Simulation summary

rev-vdW-DF2 run on EuMnO3 in Pnma finished: net magnetic moment = 0.63 μB/atom
HSEsol run on La4Cu6MnS10 in P-1 (remark: in its own antiferromagnetic order) finished: net magnetic moment = 0.00 μB/atom
r2SCAN+D4 run on Sr2CaWO6 in P21/c finished: volume = 13.8 Å³/atom; vs lab value: volume = 13.84 Å³/atom (293 K, diffraction)
r2SCANh run on orthorhombic bismuth tantalate finished: lattice constant a = 5.643 Å, lattice constant b = 11.778 Å, lattice constant c = 4.972 Å; vs lab value: a = 5.638, b = 11.773, c = 4.961 Å (diffraction, on the paper's own axes)